Computed values

## Lu₂Zr₂S₇ [Fd3̄m]
SevenNet-0 (machine-learned potential) results
formation enthalpy: -1.6 eV/atom

## CoCuSn [I4mm], P = 8 GPa
PBEsol results
mean atomic volume: 13 Å3/atom

## Cd₂Zn₂SeTe₃ [P3m1]
WC results
remark: doubtful: it includes the strain energy of another functional's geometry
formation enthalpy: -0.4 eV/atom

## ScNbMnFe [P42/mmc]
MACE-MPA-0 (machine-learned potential) results
mean atomic volume: 15 Å3/atom

## Mg₄IrPtAl₂ [P6̄m2], biaxially strained by -1% in the (0001) plane
PET-OMAD-S (machine-learned potential) results
total energy per atom referenced to zero strain: 2.446 meV atom⁻¹
mean in-plane stress (negative in compression): -2.256 GPa

## Fe₂PtCo₂NiGa₂ [P4̄m2]
PBEsol results
shear sound speed (polycrystalline): 2.747 km s⁻¹
Debye temperature from elastic wave velocities: 401.1 K

## NiAs-type MgTe [P6₃/mmc], biaxially strained by +1.5% in the (0001) plane
M06-SX results
calculated minimum direct band gap: 2.738 eV
hole effective mass m_h* harmonically averaged over directions: 0.303 m₀
total energy per atom referenced to zero strain: 3.925 meV atom⁻¹
mean in-plane stress (negative in compression): 1.600 GPa
observed: unstrained MgTe (F-43m): band gap = 3.5 eV (quoted in the Experimental column of Table 1)

## La₂Cu₃Al₄Ge [P4̄m2], at the lattice parameters of La₂Au₃Al₄Ge
r²SCAN results
mean NN distance: 2.716 angstrom
mean first-shell distance at the Cu site: 2.584 angstrom